DFT results

We ran DFT-PBEsol on Te-site Bi in Cd₃MgSe₂Te₂ [Cmm2, No. 35] (1 in every 8 substituted) (remark: doubtful: the moment doesn't fit the electron count, so bands are partly filled on this k-mesh) and found that its net spin magnetisation per cell is 0.557 Bohr magnetons and its largest on-site spin moment is 0.128 Bohr magnetons.
We ran PET-OMat-S (machine-learned potential) on the (10-10) AgW₆ surface [R-3, No. 148] (10.3 Å thin film) and found that its surface energy γ is 2.5 J/m².
When Ge-site Al (site 2 of 2) in SnGe₂SiSe₈ [P2, No. 3] (1 in every 8 substituted) is calculated with DFT-PBEsol, the substitutional energy is -0.5 eV.
When AgTi₄C₃ [P6₃/mmc, No. 194] is calculated with LDA (VWN), the N(E) within ~0.4 eV of EF is 0.482 states/eV per atom.
When the (100) surface of Rb2ZnAsH [P21/m] (13.4 Å film) is calculated with DFT-HSE06, the electron affinity (EA) is 0.8 eV.
When As-site Se (site 1 of 2) in Al₅As₂Sb₃ [Cm, No. 8] (1 in every 6 substituted) is calculated with mTASK, the calculated largest spacing between adjacent energy levels near the Fermi level is 2.063 eV and the calculated occupied-unoccupied gap is 0.000 eV.
We ran DFT-r2SCAN on ZnHf₅Sb₃ [P6₃/mcm, No. 193] and found that its N(E) within ~0.4 eV of EF is 0.429 states/eV per atom.
We ran DFT-HSE06 on the (11-20) HgCd₄S₄Se surface [R3m, No. 160] (4.2 Å thin film) and found that its valence band maximum below the vacuum level is 6.4 eV.
When Ga-site Pb in GaTi₄GeN₂ [P-6m2, No. 187] (1 in every 4 substituted) is calculated with v2-sregTM, the N(E) within ~0.4 eV of EF is 0.522 states/eV per atom.
When NiAg2Al4 [I4mm] is calculated with DFT (LDA), the N(E) within ~0.4 eV of EF is 0.384 states/eV per atom.
When CrMn2Ni5 [I4/mmm] is calculated with PBEsol+SOC (remark: doubtful), the N(E) within ~0.4 eV of EF is 1.025 states/eV per atom, the largest on-site spin moment is 2.846 Bohr magnetons and the highest atom-resolved orbital moment mL in absolute value is 0.016 Bohr magnetons.
We ran DFT-PBEsol on In-site Pb in InPtSr [P31m, No. 157] (1 in every 9 substituted) and found that its substitutional energy is 0.2 eV.
When undoped CdAg2SiS4 (Pmn21) is measured, the band gap is 2.56 eV (powder, diffuse reflectance). When Cd-site Cu in wurtz-stannite CdAg₂SiS₄ (1 in every 4 substituted) is calculated with DFT-HSE06, the calculated largest spacing between adjacent energy levels near the Fermi level is 2.017 eV, the calculated occupied-unoccupied gap is 0.000 eV, the net spin magnetisation per cell is 1 Bohr magnetons and the largest on-site spin moment is 0.370 Bohr magnetons.
When PtKO₆I [P312, No. 149] is calculated with DFT-PBEsol, the bulk modulus B0 is 57 GPa.
We ran PET-OMAD-S+D3(BJ) (machine-learned potential) on a neutral Se monovacancy (site 2 of 3) in Zn₈S₄Se₃Te [P3m1, No. 156] (vs. pure elements, 48 atoms/cell) and found that its E_f is 3.1 eV.
We ran DFT-r2SCAN on La2Pd3AgP4 [C222] and found that its N(E) within ~0.4 eV of EF is 0.322 states/eV per atom.